Relaxed structures from a DFT study of Pt on Zr's site in Pb2ZrTiO6 (R3m)

They can include metastable forms and reference structures, such as a clean host or a free molecule. Learned potentials proposed many of the starting structures, and made any amorphous part.

A periodic cell (36 O, 12 Pb, 1 Pt, 6 Ti and 5 Zr atoms, charge +3, atomic moments summing to 2.7 μB), relaxed in r2SCAN with forces of up to 0.31 eV/Å left:
60
Lattice="5.7339 -6.621 -4.7477 -2.867 8.2762 -4.7477 5.7339 6.621 4.7477" pbc="T T T"
O 4.424 2.365 -7.841
Ti 2.767 1.619 -6.198
O 4.366 0.875 -5.352
O 5.779 -1.678 -5.307
O 2.975 3.313 -5.318
O 7.127 5.746 -5.297
O 1.483 5.84 -5.32
O 4.333 5.777 -5.306
Pb 5.643 3.332 -4.856
Pb 5.7 -6.527 -4.788
Zr 5.724 0.02 -3.874
Zr 2.826 4.949 -3.886
Zr 8.59 5.032 -3.938
O 1.41 9.104 -2.994
O 7.244 -0.998 -2.879
O 4.247 -0.886 -2.886
O 1.373 4.024 -2.857
O 4.453 4.182 -2.85
O 2.92 6.754 -2.876
O 4.14 9.136 -2.859
O 5.799 1.764 -2.816
O 7.142 4.098 -2.814
O 8.624 6.757 -2.845
O 7.322 9.107 -2.838
Pb 2.6 1.554 -2.605
Pb 5.775 -3.235 -2.452
Pb 8.511 1.863 -2.49
Pb 5.671 6.407 -2.507
Pb -0.03 6.843 -2.477
Pb 2.641 11.391 -2.512
Ti 2.849 -1.764 -1.56
Ti -0.106 3.384 -1.557
Ti 5.75 3.289 -1.517
Ti 8.581 -1.547 -1.446
Ti 2.965 8.213 -1.443
O 3.026 0.14 -0.591
O 5.806 4.992 -0.558
O 1.472 7.442 -0.585
O 2.868 9.927 -0.561
O 8.597 -0.009 -0.485
O 1.548 2.44 -0.542
O 7.216 2.53 -0.544
O 10.08 2.466 -0.515
O 4.342 7.482 -0.5
O 4.374 12.488 -0.459
O 4.346 2.536 -0.414
O 7.237 7.486 -0.417
Pb 5.699 -0.041 -0.072
Pb 2.737 4.884 -0.087
Pb 8.563 4.974 -0.071
Pb 5.701 9.871 -0.048
Pt 2.899 1.637 0.649
Zr 8.589 1.653 0.908
Zr 5.656 6.514 0.922
O 2.87 3.181 1.775
O 8.589 3.429 1.93
O 4.193 5.581 1.9
O 7.305 5.842 1.94
O 5.822 8.314 1.919
O 4.34 10.614 1.905

A periodic cell (78 O, 26 Pb, 1 Pt, 13 Ti and 12 Zr atoms, charge +3, atomic moments summing to 2.7 μB), relaxed in r2SCAN:
130
Lattice="11.4679 -3.3105 4.7477 8.6009 1.6552 -9.4954 2.867 8.2762 9.4954" pbc="T T T"
O 10.015 2.326 -7.597
Ti 8.601 1.682 -6.249
O 9.961 0.72 -5.3
O 15.715 0.778 -5.322
O 7.104 0.936 -5.307
O 8.715 3.303 -5.3
O 12.847 0.95 -5.242
Pb 11.381 3.339 -4.808
Zr 17.223 0.064 -3.9
Zr 11.472 -0.009 -3.839
Zr 8.562 4.964 -3.844
O 15.768 -0.98 -2.881
O 18.735 -0.849 -2.877
O 5.538 1.769 -2.888
O 10.185 4.207 -2.882
O 13.051 -0.768 -2.834
O 11.248 1.74 -2.828
O 17.047 1.751 -2.815
O 7.156 3.926 -2.819
O 12.878 3.947 -2.842
Pb 8.624 1.633 -2.529
Pb 14.398 1.645 -2.433
Pb 11.382 6.677 -2.446
Ti 11.532 3.347 -1.557
Ti 14.319 -1.647 -1.476
Ti 17.197 3.301 -1.491
Ti 5.654 3.367 -1.54
O 8.897 0.097 -0.568
O 7.101 2.167 -0.585
O 4.255 2.542 -0.557
O 9.801 2.687 -0.57
O 11.554 4.949 -0.561
O 2.952 -0.005 -0.545
O 14.476 0.009 -0.538
O 12.788 2.375 -0.541
O 18.571 2.428 -0.526
O 15.682 2.608 -0.537
O 9.968 7.361 -0.54
O 12.837 7.529 -0.542
Pb 5.739 -0.006 -0.073
Pb 11.433 -0.01 -0.074
Pb 17.179 -0.022 -0.065
Pb 8.589 4.957 -0.076
Pb 14.347 4.953 -0.026
Pb 11.487 9.874 -0.018
Pt 8.588 1.654 0.635
Zr 2.903 1.642 0.91
Zr 14.298 1.651 0.899
Zr 11.423 6.571 0.89
Zr 17.194 6.652 0.894
O 7.356 0.615 1.683
O 10.094 1.116 1.691
O 8.282 3.241 1.673
O 11.26 -1.48 1.859
O 12.787 0.726 1.888
O 4.536 0.902 1.869
O 15.898 0.911 1.946
O 2.731 3.396 1.908
O 14.182 3.417 1.889
O 19.976 3.398 1.906
O 9.972 5.528 1.87
O 15.752 5.633 1.894
O 7.301 5.763 1.907
O 18.739 5.795 1.891
O 13.045 5.886 1.905
O 11.4 8.334 1.892
Pb 14.464 -1.802 2.276
Pb 8.553 -1.578 2.286
Pb 11.421 3.218 2.278
Pb 5.807 3.301 2.28
Pb 17.177 3.43 2.305
Pb 14.171 8.171 2.282
Pb 8.581 8.499 2.265
Ti 11.556 -0.064 3.295
Ti 5.635 -0.038 3.303
Ti 14.311 4.947 3.273
Ti 20.046 4.992 3.264
Ti 8.595 5.067 3.296
O 9.953 -0.695 4.141
O 5.873 1.666 4.139
O 9.931 3.972 4.131
O 12.829 -0.918 4.249
O 11.537 1.648 4.164
O 17.343 1.59 4.245
O 15.707 4.023 4.195
O 4.229 4.069 4.216
O 7.131 4.181 4.16
O 12.828 4.244 4.207
O 18.568 4.222 4.209
O 14.407 6.618 4.198
O 20.123 6.625 4.187
O 8.717 6.585 4.27
Pb 8.584 1.713 4.638
Pb 14.324 1.677 4.738
Pb 5.692 6.646 4.737
Pb 17.228 6.608 4.728
Pb 11.537 6.659 4.681
Zr 5.724 3.308 5.604
Zr 11.43 3.306 5.604
Zr 8.619 8.275 5.639
Zr 17.217 3.298 5.655
O 9.986 2.333 6.629
O 15.707 2.358 6.642
O 12.989 2.513 6.622
O 7.304 2.558 6.626
O 5.682 5.068 6.628
O 11.295 5.078 6.65
O 17.09 5.055 6.65
O 12.864 7.282 6.612
O 7.083 7.406 6.641
O 4.391 7.489 6.647
O 10.201 7.598 6.694
Pb 11.537 0.09 7.054
Pb 8.495 4.873 7.051
Pb 14.373 4.934 7.055
Ti 11.446 6.526 7.941
Ti 14.344 1.662 8.018
Ti 5.703 6.596 8.019
O 12.837 0.916 8.938
O 8.691 3.342 8.925
O 14.418 3.332 8.942
O 12.849 5.724 8.921
O 18.604 5.731 8.919
O 7.113 5.729 8.95
O 10.005 5.949 8.982
O 15.723 5.9 8.967
Pb 11.437 3.276 9.465
Zr 14.291 4.992 10.393
O 12.859 3.992 11.399
O 8.55 6.757 11.404

A periodic cell (78 O, 26 Pb, 13 Ti and 13 Zr atoms), relaxed in r2SCAN:
130
Lattice="11.4679 -3.3105 4.7477 8.6009 1.6552 -9.4954 2.867 8.2762 9.4954" pbc="T T T"
O 9.988 2.377 -7.614
Ti 8.608 1.676 -6.248
O 10.004 0.765 -5.318
O 15.731 0.761 -5.307
O 7.133 0.9 -5.316
O 12.871 0.896 -5.304
O 8.684 3.316 -5.311
Pb 11.478 3.32 -4.776
Zr 11.479 0.006 -3.866
Zr 17.214 0.026 -3.865
Zr 8.601 4.968 -3.861
O 15.747 -0.972 -2.877
O 13.045 -0.781 -2.862
O 18.749 -0.834 -2.868
O 5.627 1.764 -2.881
O 11.379 1.762 -2.874
O 7.134 4.007 -2.864
O 12.875 4.01 -2.864
O 10.18 4.181 -2.869
O 17.108 1.761 -2.848
Pb 8.614 1.647 -2.436
Pb 14.334 1.675 -2.437
Pb 11.423 6.634 -2.429
Ti 14.333 -1.647 -1.493
Ti 5.742 3.318 -1.494
Ti 11.471 3.318 -1.492
Ti 17.208 3.307 -1.49
O 2.932 0.007 -0.564
O 8.694 0.001 -0.566
O 14.435 0.012 -0.568
O 7.127 2.407 -0.573
O 12.868 2.416 -0.57
O 18.605 2.439 -0.552
O 4.265 2.548 -0.565
O 9.998 2.556 -0.57
O 15.724 2.575 -0.56
O 11.55 4.965 -0.556
O 10.002 7.389 -0.559
O 12.867 7.514 -0.564
Pb 5.738 -0.012 -0.025
Pb 11.454 0.007 -0.026
Pb 17.197 -0.003 -0.027
Pb 8.592 4.968 -0.026
Pb 14.331 4.95 -0.027
Zr 14.336 1.648 0.889
Zr 2.879 1.657 0.884
Zr 8.598 1.658 0.876
Zr 11.462 6.616 0.889
Zr 17.201 6.625 0.887
O 11.379 -1.548 1.885
O 7.13 0.703 1.881
O 12.849 0.72 1.883
O 4.432 0.843 1.884
O 10.161 0.864 1.878
O 15.909 0.878 1.885
O 2.771 3.409 1.885
O 8.501 3.412 1.871
O 14.228 3.414 1.874
O 20.002 3.408 1.886
O 9.99 5.669 1.892
O 15.741 5.652 1.882
O 7.291 5.819 1.885
O 13.051 5.849 1.881
O 18.767 5.806 1.876
O 11.416 8.372 1.879
Pb 14.393 -1.713 2.312
Pb 8.592 -1.621 2.319
Pb 5.774 3.312 2.316
Pb 11.461 3.276 2.314
Pb 17.194 3.329 2.314
Pb 14.284 8.257 2.311
Pb 8.604 8.36 2.308
Ti 5.72 -0.001 3.258
Ti 11.489 -0.01 3.255
Ti 8.606 4.989 3.257
Ti 14.334 4.963 3.253
Ti 20.066 4.981 3.255
O 12.862 -0.885 4.195
O 9.996 -0.759 4.184
O 5.812 1.66 4.183
O 11.545 1.662 4.179
O 17.289 1.652 4.19
O 4.269 4.088 4.192
O 9.985 4.06 4.184
O 15.726 4.056 4.178
O 7.129 4.195 4.173
O 12.86 4.213 4.183
O 18.593 4.214 4.186
O 8.671 6.617 4.204
O 14.412 6.621 4.186
O 20.14 6.624 4.183
Pb 8.604 1.688 4.712
Pb 14.347 1.652 4.715
Pb 5.748 6.639 4.722
Pb 11.486 6.628 4.719
Pb 17.22 6.641 4.717
Zr 5.735 3.32 5.631
Zr 11.472 3.321 5.626
Zr 17.207 3.319 5.633
Zr 8.615 8.272 5.628
O 10.001 2.357 6.625
O 15.722 2.363 6.625
O 7.312 2.53 6.622
O 13.023 2.498 6.624
O 5.693 5.078 6.631
O 11.382 5.073 6.625
O 17.102 5.069 6.631
O 12.869 7.326 6.622
O 7.113 7.378 6.634
O 4.425 7.471 6.626
O 10.176 7.492 6.634
Pb 11.529 0.054 7.059
Pb 8.592 4.936 7.066
Pb 14.344 4.968 7.063
Ti 14.355 1.667 8.002
Ti 5.727 6.609 8.004
Ti 11.468 6.617 8.004
O 12.868 0.899 8.928
O 8.686 3.33 8.918
O 14.418 3.322 8.925
O 7.139 5.745 8.936
O 12.876 5.735 8.928
O 18.607 5.739 8.923
O 10.008 5.863 8.938
O 15.739 5.866 8.936
Pb 11.462 3.309 9.463
Zr 14.333 4.974 10.383
O 12.869 4.005 11.378
O 8.535 6.718 11.384
Pb 14.347 4.967 14.214

A periodic cell (36 O, 12 Pb, 1 Pt, 6 Ti and 5 Zr atoms, charge +5, atomic moments summing to 0.9 μB), relaxed in r2SCAN with forces of up to 0.26 eV/Å left:
60
Lattice="5.7339 -6.621 -4.7477 -2.867 8.2762 -4.7477 5.7339 6.621 4.7477" pbc="T T T"
O 4.49 2.169 -7.768
O 1.629 2.699 -7.592
Ti 2.797 1.622 -6.206
O 3.12 3.299 -5.357
O 6.021 -1.718 -5.319
O 4.2 0.634 -5.338
O 7.049 5.599 -5.302
O 4.237 5.904 -5.312
O 1.298 5.614 -5.25
Pb 5.702 3.304 -4.98
Pb 2.913 -1.584 -4.88
Zr 5.741 -0.049 -3.879
Zr 2.928 4.944 -3.878
Zr 8.615 5.011 -3.933
O 1.509 9.37 -2.961
O 4.398 -1.207 -2.871
O 1.709 3.518 -2.872
O 8.373 6.74 -2.868
O 7.371 -0.717 -2.84
O 1.828 -0.303 -2.823
O 5.134 1.679 -2.806
O 7.205 3.883 -2.805
O -1.152 4.324 -2.848
O 4.526 4.337 -2.82
O 2.601 6.71 -2.838
O 4.274 8.925 -2.813
Pb 5.818 -3.356 -2.5
Pb 8.609 1.66 -2.527
Pb 5.731 6.621 -2.522
Pb 0.019 6.765 -2.477
Pb 2.904 1.661 -2.337
Ti -0.112 3.333 -1.569
Ti 5.839 3.415 -1.56
Ti 2.902 -1.769 -1.53
Ti 8.609 -1.566 -1.432
Ti 2.93 8.223 -1.428
O 3.248 0.133 -0.57
O 1.385 2.088 -0.586
O 8.782 -0.014 -0.477
O 6.991 2.303 -0.545
O 3.989 2.713 -0.53
O 9.952 2.694 -0.523
O 5.931 4.951 -0.49
O 4.189 7.291 -0.484
O 1.328 7.648 -0.523
O 7.077 7.642 -0.523
O 3.039 9.921 -0.528
O 4.221 12.69 -0.525
Pb 0.016 0.031 -0.074
Pb 5.708 0.029 -0.074
Pb 2.856 4.915 -0.084
Pb 5.78 9.875 -0.128
Pt 2.844 1.639 0.702
Zr 8.556 1.69 0.893
Zr 5.737 6.612 0.932
O 2.478 3.244 1.737
O 8.256 3.48 1.918
O 4.351 5.471 1.916
O 5.395 8.353 1.909
Pb 5.618 3.188 2.227

A periodic cell (78 O, 26 Pb, 1 Pt, 13 Ti and 12 Zr atoms, charge +5, atomic moments summing to 0.9 μB), relaxed in r2SCAN:
130
Lattice="11.4679 -3.3105 4.7477 8.6009 1.6552 -9.4954 2.867 8.2762 9.4954" pbc="T T T"
O 10.074 2.243 -7.621
Ti 8.599 1.654 -6.272
O 7.044 1.027 -5.364
O 9.911 0.616 -5.347
O 15.693 0.747 -5.307
O 8.827 3.291 -5.342
O 12.813 1.022 -5.191
Pb 11.374 3.371 -4.915
Zr 11.436 -0.054 -3.864
Zr 17.225 0.031 -3.908
Zr 8.625 4.947 -3.873
O 15.795 -1.015 -2.855
O 18.821 -0.723 -2.902
O 5.42 1.783 -2.88
O 12.902 3.784 -2.869
O 10.284 4.321 -2.887
O 13.042 -0.688 -2.806
O 7.54 -0.247 -2.845
O 10.778 1.688 -2.846
O 17.035 1.743 -2.833
O 7.452 3.521 -2.85
Pb 14.446 1.64 -2.479
Pb 11.416 6.708 -2.505
Pb 8.601 1.655 -2.361
Ti 5.613 3.334 -1.575
Ti 11.537 3.397 -1.575
Ti 14.318 -1.638 -1.479
Ti 17.209 3.306 -1.483
O 3.021 0.009 -0.575
O 9.017 0.148 -0.597
O 7.117 2.064 -0.608
O 12.702 2.241 -0.574
O 15.658 2.623 -0.553
O 9.698 2.774 -0.604
O 6.064 4.887 -0.565
O 9.917 7.254 -0.564
O 14.547 -0.024 -0.508
O 18.515 2.318 -0.487
O 4.261 2.648 -0.536
O 11.649 4.897 -0.537
O 17.332 4.972 -0.538
O 12.826 7.572 -0.543
Pb 17.179 -0.022 -0.188
Pb 5.764 -0.019 -0.074
Pb 11.492 0.03 -0.055
Pb 8.559 4.948 -0.028
Pb 14.39 5.012 -0.047
Pt 8.612 1.657 0.67
Zr 2.903 1.633 0.902
Zr 14.325 1.675 0.875
Zr 11.432 6.591 0.866
O 7.409 0.545 1.695
O 10.174 1.18 1.689
O 8.223 3.263 1.685
O 11.229 -1.494 1.861
O 12.867 0.672 1.902
O 4.551 0.957 1.892
O 16.035 1.009 1.904
O 19.855 3.346 1.908
O 2.675 3.383 1.911
O 14.163 3.423 1.883
O 10.016 5.494 1.876
O 15.787 5.635 1.9
O 7.347 5.842 1.911
O 13.056 5.932 1.915
O 18.794 5.857 1.874
O 11.275 8.344 1.858
Pb 14.364 -1.784 2.242
Pb 14.231 8.184 2.244
Pb 8.573 8.404 2.241
Pb 8.588 -1.579 2.269
Pb 5.781 3.273 2.269
Pb 11.442 3.293 2.28
Pb 17.193 3.459 2.254
Ti 5.633 -0.043 3.319
Ti 11.554 -0.038 3.3
Ti 14.325 4.943 3.263
Ti 20.046 4.977 3.257
Ti 8.608 5.057 3.325
O 9.931 -0.646 4.123
O 5.94 1.667 4.143
O 9.927 3.959 4.147
O 12.809 -0.947 4.247
O 11.589 1.652 4.196
O 4.191 4.002 4.22
O 15.686 3.984 4.197
O 7.111 4.255 4.199
O 12.819 4.289 4.212
O 18.539 4.304 4.21
O 14.468 6.613 4.217
O 20.208 6.602 4.195
O 8.815 6.594 4.29
Pb 8.576 1.657 4.628
Pb 11.558 6.644 4.582
Pb 14.277 1.685 4.729
Pb 5.72 6.6 4.712
Pb 17.229 6.594 4.709
Zr 5.726 3.285 5.606
Zr 11.417 3.31 5.627
Zr 17.217 3.287 5.626
Zr 8.589 8.334 5.612
O 15.746 2.299 6.631
O 7.306 2.567 6.645
O 13.023 2.587 6.633
O 5.603 5.04 6.635
O 17.031 5.048 6.635
O 11.161 5.136 6.627
O 12.933 7.126 6.617
O 7.199 7.288 6.647
O 4.453 7.551 6.631
O 10.013 2.312 6.675
Pb 11.493 0.019 7.022
Pb 8.485 4.879 7.026
Pb 14.428 4.917 6.999
Ti 11.514 6.508 7.922
Ti 14.344 1.662 8.004
Ti 5.723 6.604 8.014
O 18.558 5.661 8.94
O 9.948 6.088 8.922
O 12.822 0.946 8.957
O 14.474 3.311 8.952
O 7.07 5.671 8.968
O 12.768 5.653 8.955
O 15.682 5.955 8.957
Pb 2.883 8.247 9.442
Pb 11.464 3.252 9.451
Zr 8.623 5.017 10.377
Zr 14.311 4.983 10.377
O 12.909 3.9 11.385
O 8.489 6.759 11.424

A periodic cell (36 O, 12 Pb, 1 Pt, 6 Ti and 5 Zr atoms, charge +5, net moment 1 μB), relaxed in HSE06 with forces of up to 0.21 eV/Å left:
60
Lattice="5.7339 -6.621 -4.7477 -2.867 8.2762 -4.7477 5.7339 6.621 4.7477" pbc="T T T"
Pb 2.687 1.946 -9.235
O 4.377 2.026 -7.846
O 1.793 3.127 -7.622
Pb 2.874 5.033 -6.99
Ti 2.891 1.574 -6.118
O 3.153 3.331 -5.377
O 1.418 5.576 -5.352
O 4.259 5.917 -5.409
O 6.03 -1.762 -5.339
O 7.008 5.539 -5.343
O 4.209 0.688 -5.244
Pb 5.703 3.342 -5.019
Pb 3.025 -1.682 -4.779
Zr 8.608 5.015 -3.985
Zr 5.92 0.036 -3.816
Zr 2.872 4.934 -3.801
O 7.818 -3.508 -3.054
O 8.213 6.925 -3.002
O 1.404 9.348 -2.98
O 4.702 -1.432 -2.938
O 1.476 3.819 -2.852
O 4.502 4.211 -2.888
O 1.75 -0.67 -2.825
O 7.51 -0.711 -2.824
O 7.216 4.039 -2.762
O 2.721 6.728 -2.85
O 4.273 9.007 -2.757
O 5.582 1.687 -2.737
Pb 8.767 1.799 -2.584
Pb 2.857 1.644 -2.52
Pb 0.155 6.721 -2.5
Pb 5.663 6.515 -2.442
Ti 5.916 3.386 -1.655
Ti -0.117 3.407 -1.587
Ti 2.748 -1.706 -1.453
Ti 8.719 -1.528 -1.396
Ti 2.977 8.201 -1.403
O 1.115 1.807 -0.583
O 9.911 2.672 -0.595
O 5.812 4.956 -0.566
O 1.374 7.561 -0.564
O 3.225 -0.033 -0.543
O 7.023 2.41 -0.463
O 4.197 7.302 -0.471
O 7.146 7.612 -0.511
O 2.975 9.907 -0.471
O 9.194 -0.028 -0.354
O 3.857 2.686 -0.429
O 4.248 12.688 -0.428
Pb 5.769 9.823 -0.074
Pb 5.565 0.033 -0.045
Pb 2.856 4.812 0.046
Pt 2.675 1.539 0.645
Zr 8.453 1.811 0.906
Zr 5.78 6.48 0.946
O 5.464 8.284 1.827
O 4.317 5.393 1.912
O 4.422 10.849 1.908
O 8.34 3.464 1.953
Pb 5.547 3.032 2.12

A periodic cell (36 O, 12 Pb, 1 Pt, 6 Ti and 5 Zr atoms, charge +4), relaxed in HSE06:
60
Lattice="5.7339 -6.621 -4.7477 -2.867 8.2762 -4.7477 5.7339 6.621 4.7477" pbc="T T T"
O 4.38 2.09 -7.908
O 1.789 3.13 -7.609
Pb 2.936 5.014 -6.986
Ti 2.874 1.585 -6.121
O 5.962 -1.732 -5.36
O 3.139 3.328 -5.366
O 7.022 5.549 -5.356
O 1.415 5.567 -5.36
O 4.26 5.903 -5.392
O 4.204 0.694 -5.271
Pb 5.728 3.311 -4.866
Pb 3.012 -1.68 -4.777
Pb 5.556 -6.261 -4.52
Zr 8.541 5.025 -3.94
Zr 5.938 -0.012 -3.827
Zr 2.849 4.94 -3.813
O 7.869 -3.476 -3.069
O 8.239 6.956 -3.008
O 1.424 9.296 -2.987
O 4.712 -1.468 -2.944
O 1.447 3.846 -2.85
O 4.453 4.199 -2.855
O 1.748 -0.665 -2.834
O 7.49 -0.677 -2.757
O 5.605 1.683 -2.798
O 7.152 4.073 -2.795
O 2.722 6.718 -2.842
O 4.267 9.01 -2.766
Pb 2.65 11.296 -2.57
Pb 2.84 1.6 -2.527
Pb 8.64 1.888 -2.55
Pb 0.14 6.772 -2.496
Pb 5.709 6.423 -2.442
Ti -0.127 3.424 -1.605
Ti 5.696 3.281 -1.486
Ti 2.749 -1.731 -1.447
Ti 8.712 -1.516 -1.422
Ti 2.989 8.198 -1.409
O 3.246 -0.028 -0.589
O 1.185 1.867 -0.613
O 9.932 2.641 -0.581
O 1.393 7.541 -0.56
O 7.065 2.396 -0.509
O 4.145 2.647 -0.489
O 5.799 4.952 -0.545
O 4.228 7.329 -0.48
O 7.145 7.608 -0.509
O 2.968 9.904 -0.479
O 4.267 12.661 -0.427
O 9.181 -0.034 -0.347
Pb 5.581 0.032 -0.056
Pb 5.723 9.822 -0.064
Pb 2.901 4.814 -0.049
Pt 2.739 1.551 0.615
Zr 8.459 1.796 0.92
Zr 5.756 6.507 0.962
O 5.483 8.296 1.838
O 8.311 3.46 1.939
O 4.315 5.411 1.92
O 4.385 10.83 1.911

A periodic cell (36 O, 12 Pb, 1 Pt, 6 Ti and 5 Zr atoms, charge +3, net moment 3 μB), relaxed in HSE06:
60
Lattice="5.7339 -6.621 -4.7477 -2.867 8.2762 -4.7477 5.7339 6.621 4.7477" pbc="T T T"
O 4.527 2.261 -7.851
O 1.646 2.579 -7.612
Ti 2.765 1.606 -6.153
O 5.852 -1.716 -5.292
O 4.262 0.774 -5.337
O 2.996 3.304 -5.325
O 1.407 5.749 -5.314
O 7.085 5.683 -5.313
O 4.284 5.876 -5.336
Pb 2.902 -1.623 -4.759
Pb 5.694 3.306 -4.801
Pb 5.77 -6.52 -4.698
Pb 2.812 8.264 -4.744
Zr 2.845 4.959 -3.873
Zr 8.579 5.019 -3.908
Zr 5.76 0.008 -3.849
O 1.493 9.329 -3.055
O 4.282 -0.955 -2.895
O 7.316 -0.85 -2.861
O 5.668 1.769 -2.85
O 1.416 3.954 -2.854
O 4.456 4.241 -2.878
O 2.756 6.765 -2.881
O 8.502 6.77 -2.864
O 1.587 -0.732 -2.786
O 7.143 4.053 -2.8
O 4.218 9.031 -2.828
Pb 2.804 1.601 -2.531
Pb 5.699 6.422 -2.46
Pb 2.755 11.442 -2.456
Pb 5.808 -3.267 -2.431
Pb 8.564 1.813 -2.444
Pb 0.014 6.759 -2.446
Ti 2.859 -1.782 -1.531
Ti 5.761 3.307 -1.488
Ti -0.12 3.383 -1.545
Ti 8.609 -1.524 -1.414
Ti 2.961 8.213 -1.418
O 3.182 0.123 -0.565
O 1.411 2.155 -0.588
O 5.8 4.972 -0.555
O 1.39 7.539 -0.605
O 8.712 0.005 -0.486
O 7.092 2.432 -0.521
O 4.168 2.637 -0.549
O 9.985 2.574 -0.534
O 4.224 7.348 -0.497
O 7.149 7.536 -0.464
O 2.935 9.917 -0.538
O 4.31 12.552 -0.48
Pb 2.849 4.931 -0.03
Pb 5.74 9.883 0.016
Pt 2.886 1.635 0.619
Zr 8.596 1.655 0.937
Zr 5.708 6.546 0.97
O 2.61 3.181 1.643
O 8.486 3.423 1.948
O 4.234 5.519 1.894
O 5.59 8.338 1.879
O 4.392 10.756 1.934

A periodic cell (36 O, 12 Pb, 1 Pt, 6 Ti and 5 Zr atoms, charge +2, net moment 2 μB), relaxed in HSE06 with forces of up to 0.12 eV/Å left:
60
Lattice="5.7339 -6.621 -4.7477 -2.867 8.2762 -4.7477 5.7339 6.621 4.7477" pbc="T T T"
O 4.416 2.357 -7.833
Ti 2.77 1.613 -6.174
O 5.813 -1.694 -5.306
O 4.294 0.82 -5.344
O 2.947 3.316 -5.322
O 7.099 5.728 -5.298
O 1.413 5.783 -5.295
O 4.293 5.831 -5.333
Pb 5.743 3.324 -4.785
Pb 2.864 -1.655 -4.738
Pb 0.038 3.278 -4.728
Zr 5.745 0.009 -3.855
Zr 2.859 4.965 -3.854
Zr 8.605 5.017 -3.899
O 1.396 9.195 -3.076
O 4.245 -0.907 -2.895
O 7.283 -0.888 -2.866
O 1.387 4.016 -2.861
O 4.453 4.21 -2.859
O 2.816 6.77 -2.879
O 8.548 6.751 -2.852
O 5.731 1.765 -2.839
O 7.138 4.083 -2.83
O 4.168 9.095 -2.837
O 7.329 9.143 -2.844
Pb 2.726 1.528 -2.533
Pb 5.758 6.38 -2.466
Pb 5.908 -3.356 -2.43
Pb 8.528 1.848 -2.425
Pb 0.002 6.85 -2.434
Pb 2.843 11.466 -2.413
Ti 2.9 -1.734 -1.499
Ti 5.701 3.272 -1.463
Ti -0.097 3.389 -1.535
Ti 8.609 -1.529 -1.418
Ti 2.981 8.21 -1.434
O 3.023 0.068 -0.598
O 1.473 2.302 -0.576
O 5.788 4.982 -0.563
O 1.409 7.519 -0.61
O 2.876 9.923 -0.562
O 8.619 -0.003 -0.484
O 7.132 2.472 -0.539
O 10.017 2.535 -0.537
O 4.256 2.581 -0.505
O 4.257 7.403 -0.498
O 7.179 7.509 -0.48
O 4.298 12.486 -0.533
Pb 5.707 -0.027 -0.041
Pb 0.042 0.066 -0.012
Pb 2.819 4.899 -0.012
Pt 2.87 1.637 0.633
Zr 8.608 1.655 0.947
Zr 5.682 6.551 0.948
O 2.654 3.19 1.712
O 8.509 3.432 1.928
O 4.212 5.574 1.909
O 7.288 5.849 1.919
O 5.703 8.342 1.878
O 4.381 10.704 1.923

A periodic cell (36 O, 12 Pb, 1 Pt, 6 Ti and 5 Zr atoms, charge +1, net moment 1 μB), relaxed in HSE06 with forces of up to 0.17 eV/Å left:
60
Lattice="5.7339 -6.621 -4.7477 -2.867 8.2762 -4.7477 5.7339 6.621 4.7477" pbc="T T T"
O 4.35 2.547 -7.807
Pb 3.043 4.864 -7.186
Ti 2.739 1.59 -6.185
O 4.326 0.907 -5.364
O 5.678 -1.654 -5.318
O 2.893 3.309 -5.311
O 4.327 5.775 -5.317
O 7.141 5.778 -5.291
O 1.463 5.868 -5.303
Pb 5.668 3.282 -4.81
Pb 2.836 8.207 -4.774
Pb 2.955 -1.703 -4.732
Zr 5.818 0 -3.876
Zr 2.81 4.944 -3.871
Zr 8.586 4.979 -3.884
O 1.374 9.101 -3.094
O 7.251 -0.955 -2.857
O 4.202 -0.748 -2.913
O 5.715 1.782 -2.878
O 1.287 4.102 -2.86
O 4.398 4.185 -2.877
O 2.897 6.743 -2.873
O 8.654 6.748 -2.863
O 7.073 4.136 -2.803
O 4.159 9.1 -2.831
O 7.306 9.076 -2.827
Pb 2.945 1.401 -2.542
Pb 5.64 6.307 -2.492
Pb 2.575 11.415 -2.488
Pb 8.763 1.797 -2.411
Pb -0.035 6.817 -2.437
Ti 2.839 -1.768 -1.478
Ti 5.784 3.242 -1.492
Ti 0.034 3.346 -1.472
Ti 8.594 -1.563 -1.421
Ti 2.977 8.214 -1.433
O 2.792 0.038 -0.611
O 4.264 2.456 -0.572
O 5.666 4.945 -0.554
O 1.416 7.48 -0.625
O 2.808 9.912 -0.566
O 8.583 -0.026 -0.478
O 1.455 2.544 -0.506
O 7.148 2.497 -0.529
O 10.039 2.478 -0.536
O 7.209 7.432 -0.468
O 4.279 7.469 -0.482
O 4.366 12.397 -0.476
Pb 0.083 0.008 -0.028
Pb 2.9 4.827 0.006
Pb 5.7 9.894 0.051
Pt 2.866 1.647 0.623
Zr 5.73 6.533 0.94
Zr 8.61 1.629 0.965
O 2.959 3.258 1.763
O 8.67 3.423 1.921
O 4.203 5.678 1.932
O 7.259 5.726 1.911
O 5.7 8.322 1.91
O 4.304 10.601 1.901
